{"compound": "Li2AuCl3", "space_group": "P-3m1, trigonal", "method": "PBE", "remark": "doubtful: it includes the strain energy of another functional's geometry", "formation energy [eV per atom]": -1.1}
{"compound": "HZO (HfZrO4)", "space_group": "Pc, monoclinic", "system": "external pressure of 12 GPa", "method": "rVV10", "remark": "doubtful", "mean electron effective mass [electron masses]": 0.92}
{"compound": "ScPSe2Te2", "space_group": "P-6m2, hexagonal", "method": "PBE+D3(BJ)", "volume [Å³ per atom]": 24}
{"compound": "cesium strontium iodide (CsSrI3)", "space_group": "Pm-3m, cubic", "method": "PBE", "bulk modulus [GPa]": 13}
{"compound": "Pt2Bi3As", "space_group": "P21", "method": "PBEsol", "density of states within about 0.4 eV of the Fermi level [states/eV per atom]": 0.335}
{"compound": "LiYZnP2", "space_group": "Pmmm", "method": "PET-OMAD-S (machine-learned potential)", "bulk modulus [GPa]": 80}
{"compound": "platinum (Pt)", "space_group": "Fm-3m, cubic", "method": "PBE", "density of states within about 0.2 eV of the Fermi level [states/eV per atom]": 1.894, "mean Fermi velocity [10⁵ m/s]": 4.014}
{"compound": "rock-salt TiN", "space_group": "Fm-3m", "method": "PBE", "density of states within about 0.2 eV of the Fermi level [states/eV per atom]": 0.403, "mean Fermi velocity [10⁵ m/s]": 7.330}
{"compound": "MgZn3O4", "space_group": "P1, triclinic", "system": "ordered Cm structure with 42% unlike-atom pairs", "method": "PBE", "volume [Å³ per atom]": 12}
{"compound": "TaMo3S8", "space_group": "Pmm2, orthorhombic", "system": "-0.8% uniaxial deformation along [001]", "method": "r²SCAN+D3(BJ)", "longest distance from Ta to its first shell of neighbours [Å]": 2.437, "mean transverse strain [%]": 0.155}
{"compound": "GeSi3O8", "space_group": "Cmmm", "method": "r²SCAN+rVV10", "volume [Å³ per atom]": 8}
{"compound": "Pb3Ge8C", "space_group": "Pm", "method": "LDA", "volume [Å³ per atom]": 24}
{"compound": "Ti6TaVC4", "space_group": "Cm, monoclinic", "system": "external pressure of 6 GPa", "method": "PBE", "longest distance from Ti to its first shell of neighbours [Å]": 2.115, "change in volume [%]": -3.606}
{"compound": "AgCuN", "space_group": "P-6m2, hexagonal", "method": "LDA", "volume [Å³ per atom]": 13}
{"compound": "PtMg2", "space_group": "Fm-3m, cubic", "method": "PBE", "lowest optical phonon at the zone centre (negative if imaginary) [cm⁻¹]": 192.6}
{"compound": "wurtzite gallium(III) nitride", "method": "LDA", "static dielectric constant": 10, "observed": "static permittivity = 8.9 (2H)"}
{"compound": "Sb", "space_group": "P63/mmc", "method": "PBEsol", "remark": "doubtful", "energy relative to the Pm-3m structure [meV/atom]": 185.7}
{"compound": "α-GeSe", "space_group": "Pnma", "method": "rev-vdW-DF2", "volume [Å³ per atom]": 24, "observed": "volume = 22.57 Å³/atom (diffraction)"}
{"compound": "Ni3Al2", "space_group": "P4/mmm, tetragonal", "system": "biaxial ε_∥ = +2.25%, (001) plane", "method": "PBE", "theoretical band gap [eV]": 0.0}
{"compound": "In4P3As", "space_group": "Cm, monoclinic", "method": "PBEsol", "lowest optical phonon at the zone centre (negative if imaginary) [cm⁻¹]": 46.82}
{"compound": "Zn2SSe", "space_group": "P3m1, trigonal", "system": "biaxial ε_∥ = +2%, (0001) plane", "method": "PBEsol", "strain normal to the (0001) plane [%]": -1.208}
{"compound": "SbPbO2", "space_group": "P63/mmc, hexagonal", "method": "MACE-MPA-0 (machine-learned potential)", "remark": "without LO-TO splitting", "highest zone-center phonon frequency [cm⁻¹]": 434}
{"compound": "MgZn2O3", "space_group": "P63mc, hexagonal", "system": "+2.4% uniaxial deformation along [1-100]", "method": "HSE06@PBE", "theoretical band gap [eV]": 3.1, "observed": "MgZn2O3 (alloy, P63mc): band gap = 3.99 eV (film, optical transmission)"}
{"compound": "SnWO5", "space_group": "I4mm, tetragonal", "method": "r2SCAN", "remark": "doubtful", "hole mass (harmonic mean over directions) [m_e]": 1.508}